DFT results

Compound	Space group	Case	Method	Remark	Result	experiment
Pb2SeTe	R3m	-	r2SCAN	-	calculated Eg (direct) 1.671 eV	PbSe0.5Te0.5 (alloy, Fm-3m): band gap = 0.3 eV (300 K, optical gap)
CV2	-	(110) slab, thickness ≈ 7 Å, Mo substituted for the outermost V	TASK	-	WF 2.6 eV	-
TiW6	R-3	(11-20) surface, 17.6 Å film	PBEsol	-	WF 4.6 eV	-
MnBeTe2	Cm	-	PBEsol	not the ground state	average electron effective mass 1.81 m0	-
tetragonal BaCa2Au2	I4/mmm	substitutional Ga impurity at the Au site (GaAu), 1 out of 10	PBEsol	-	energy of substitution 0.9 eV	-
L12 Pt3In	Pm-3m	substitutional W impurity at the In site (WIn), 1 out of 8	PBEsol	-	average DOS within approximately ±0.4 eV of the Fermi level 0.563 states/eV per atom	-
tetragonal La2Pd3Zn4Al	P-4m2	neutral He at an interstitial site (He_i), 30-atom host supercell	PBEsol	-	average DOS within approximately ±0.4 eV of the Fermi level 0.511 states/eV per atom	-
monoclinic Ge11Si	C2	substitutional As impurity at the Ge site (AsGe) (site 1 of 6), 1 out of 44	r2SCAN	doubtful	energy of substitution 0.5 eV	-
rhombohedral Ni6Ga8Al	R-3	substitutional Ge impurity at the Ga site (GeGa) (6-fold site), 1 out of 16	r2SCAN	-	energy of substitution 0.5 eV	-
tetragonal Ir8Al7Co	I4/mmm	near configuration	CHGNet 0.3.0 (machine-learned potential)	-	energy of the pair relative to the two isolated defects 0.075 eV	-
monoclinic Ga6NAs4Sb	Cm	neutral As vacancy (VAs) (site 2 of 4), relative to the pure elements, supercell of 36 atoms	LDA	doubtful: it includes the strain energy of another functional's geometry	E_f 1.7 eV	-
monoclinic K4ThO4	C2/m	-	HSE06	-	E_f -2.1 eV atom⁻¹	-
monoclinic Zr3GeSi	C2/m	substitutional Sb impurity at the Si site (SbSi), 1 out of 6	r2SCAN	-	lattice parameter a 10.18 Å; b lattice parameter 10.18 Å; c 3.754 Å; mean dopant–neighbour distance over the 9 closest atoms 2.876 Å; relative variation of the volume per atom 1.801 %	-
triclinic Y4PtGa3	P1	neutral Ga vacancy (VGa) (site 1 of 3), relative to the pure elements, supercell of 32 atoms	r2SCAN	-	E_f 2.3 eV	-
tetragonal SrCoGa5	P4/mmm	substitutional Hf impurity at the Sr site (HfSr), 1 out of 4	HSE06	-	energy of substitution -1.4 eV	-
La2AsSe	P4/mmm	(110) surface, 15.2 Å film	optB88-vdW	doubtful	average DOS within approximately ±0.2 eV of the Fermi level 0.389 states/eV per atom	-
InGa2Te2Se	Cm	sheet, 1 layer	optB88-vdW	-	calculated Eg (direct) 1.475 eV	-
CuSnSb	F-43m	(110) surface, 6.9 Å film	WC	doubtful: it includes the strain energy of another functional's geometry	surface energy 0.5 J/m2	-
wurtsalt ZnZrN2	P3m1	P substituting for N (6-fold site), 1 in 18	HISS	-	calculated widest gap in the density of states around EF 3.279 eV; calculated HOMO-LUMO energy gap ΔEHL 3.279 eV	-
cubic Fr3Bi (110) surface	Fm-3m	13.3 Å thick layer	r2SCAN	-	mean distance to the closest neighbouring atom 4.087 Å; slab thickness d between the centres of the outermost atoms 11.44 Å; shortest interatomic distance 4.041 Å	-
hexagonal CsRbY2Se4 (11-20) surface	P-6m2	8.4 Å thick layer	HSE06	-	mean distance to the closest neighbouring atom 2.921 Å; slab thickness d between the centres of the outermost atoms 7.565 Å; shortest interatomic distance 2.706 Å	-
orthorhombic Ta11W (010) surface	Cmmm	6.9 Å thick layer	r2SCAN	-	mean distance to the closest neighbouring atom 2.775 Å; slab thickness d between the centres of the outermost atoms 4.602 Å; shortest interatomic distance 2.740 Å	-
monoclinic MnCo4Ni8 (100) surface	C2/m	11.7 Å thick layer	HSE06	-	average DOS within approximately ±0.2 eV of the Fermi level 0.224 states/eV per atom; DOS spin polarization near EF -0.28 %; maximum local spin moment 3.903 μ_B	-
tetragonal HfMoO4	I41/amd	substitutional Sb impurity at the Mo site (SbMo), 1 out of 4	PBEsol	-	total magnetic moment per cell 5 μ_B; maximum local spin moment 1.315 μ_B	-